Computed values

MoReS3Se (No. 156) was studied in PET-OMat-S (machine-learned potential) (remark: doubtful: it includes the strain energy of another functional's geometry), where its enthalpy of formation equals -0.50 eV atom⁻¹.

Within PBE+D3(BJ), CdPTe3 (No. 12) is found to have an enthalpy of formation of -0.01 eV atom⁻¹.

HgZn7Te8 (No. 6) was studied in HSE06@PBE, where its computed band gap equals 1.63 eV.

Within r2SCAN, LaScGaN3 (No. 156) is found to have a computed minimum direct band gap of 1.306 eV.

zinc-blende GaSb (F-43m) was studied in PET-MAD-S 1.6 (machine-learned potential), where its incompressibility equals 49 GPa. Experimentally, it has a bulk modulus of 56.5 GPa.

hexagonal molybdenum phosphide ((0001) plane strained biaxially by -1%) was studied in PBEsol, where its mean density of states in a window of roughly ±0.2 eV centred on EF equals 0.364 states/eV per atom, its mean carrier speed at the Fermi energy equals 6.576 10⁵ m/s, its E_strain equals 3.709 meV atom⁻¹ and its avg. in-plane stress (+ = tension) equals -4.116 GPa.

ZnAl2SiO6 (P-3m1) was studied in PBE+D3(BJ), where its mean atomic volume equals 10.3 Å3/atom.

Within HSE06@PBE, Ge3Si3N8 (No. 166) is found to have a computed band gap of 3.79 eV.

Within r2SCAN, AuAg9InSn (P4mm) (-2% uniaxial strain along [001]) is found to have a mean density of states in a window of roughly ±0.4 eV centred on EF of 0.276 states/eV per atom, an E_strain of 1.700 meV atom⁻¹ and a uniaxial tensile stress (negative in compression) of -1.237 GPa.

HfCl4 (hafnium tetrachloride) (No. 13) (uniaxially strained by +0.5% along [001]) was studied in GLLB-SC, where its me* equals 2.52 mₑ.

Within MACE-MPA-0 (machine-learned potential), TiCoNi2Al2 (No. 156) (biaxially strained by +3% in the (0001) plane, cell otherwise fixed) is found to have an E_strain of 26.00 meV atom⁻¹ and an avg. in-plane stress (+ = tension) of 10.36 GPa.

Within LDA, Mn2ZnS3 (Immm) (+4.5% uniaxial strain along [001]) (remark: not the ground state) is found to have a computed band gap of 0.00 eV.

Within PBEsol, TiMoCSi (R3m) is found to have an enthalpy of formation of -0.49 eV atom⁻¹.

Within r2SCAN, YTiAl2O6 (No. 146) is found to have a me* of 3.98 mₑ.

Ca2ZrTiO6 (No. 225) was studied in LAK, where its enthalpy of formation equals -3.43 eV atom⁻¹.

WMoSe2Te2 (P3m1) (+1% biaxial strain in the (0001) plane) was studied in optB88-vdW, where its mean atomic volume equals 24.8 Å3/atom.

SnZrNb2S8 (P3m1) (-0.8% biaxial strain in the (0001) plane) was studied in LDA, where its mean density of states in a window of roughly ±0.4 eV centred on EF equals 0.335 states/eV per atom.

Within PET-MAD-S 1.6+D3(BJ) (machine-learned potential), CdZnO2 (No. 160) (remark: without LO-TO splitting) is found to have a maximum zone-center phonon frequency (no LO-TO splitting) of 588 cm-1.

KMgBi (No. 129) was studied in LDA, where its elastic stiffness constant C13 equals 14.93 GPa, its elastic stiffness constant C33 equals 40.15 GPa, its elastic stiffness constant C44 equals 10.63 GPa, its νH equals 0.256, its longitudinal acoustic velocity (polycrystalline average) equals 3.108 km/s and its aggregate shear-wave velocity VS equals 1.780 km/s.

Within revTPSS, SnSi5N8 (No. 166) is found to have a computed band gap of 2.51 eV.

Sn4SeTe3 (No. 123) was studied in PBEsol, where its Hill shear modulus equals 29.83 GPa, its Hill-averaged Young's modulus equals 74.31 GPa, its elastic stiffness constant C11 equals 85.64 GPa, its elastic stiffness constant C12 equals 53.55 GPa, its elastic stiffness constant C13 equals 5.01 GPa and its elastic stiffness constant C33 equals 139.5 GPa.

Within PBE, Li2RhPtGa4 (No. 166) ((0001) plane strained biaxially by +2%) is found to have an out-of-plane strain normal to (0001) of -1.202 %.

W3Re (No. 71) was studied in MACE-MPA-0 (machine-learned potential), where its wavenumber of the lowest-lying optical phonon at the Brillouin zone centre (negative if imaginary) equals 99.58 cm-1.

Within rigid-ion Morse (force field), pyrite-type germanium dioxide is found to have a mean atomic volume of 8.9 Å3/atom. Experimentally, GeO2 (P42/mnm) has a volume of 9.26 Å³/atom (diffraction).

Co2GeSi (No. 4) was studied in LDA, where its mean atomic volume equals 10.9 Å3/atom.

Al8P4Sb3As (No. 160) ((0001) plane strained biaxially by -3%) was studied in LDA (remark: doubtful: it includes the strain energy of another functional's geometry), where its E_strain equals 10.26 meV atom⁻¹.

WMoN2 (No. 194) (biaxially strained by +1.5% in the (0001) plane, cell otherwise fixed) was studied in PBE, where its wavenumber of the lowest-lying optical phonon at the Brillouin zone centre (negative if imaginary) equals 70.08 cm-1.

Within PBE+D3(BJ), ZnSnO3 (zinc metastannate) (No. 160) is found to have an enthalpy of formation of -1.45 eV atom⁻¹.

Ge4Si3C3 (No. 160) (at 3 GPa) was studied in rev-vdW-DF2, where its mean atomic volume equals 15.9 Å3/atom.

B2 AuZn was studied in RPBE, where its incompressibility equals 102 GPa. Experiment gives AuZn (Pm-3m) a bulk modulus of 138.4 GPa (single crystal, from measured elastic constants).

NiCu2 (No. 139) ((001) plane strained biaxially by +1.6%) was studied in PBE (remark: doubtful), where its mean density of states in a window of roughly ±0.2 eV centred on EF equals 0.666 states/eV per atom.

Fe3Co2Pt (No. 123) was studied in PBEsol, where its mean atomic volume equals 11.8 Å3/atom.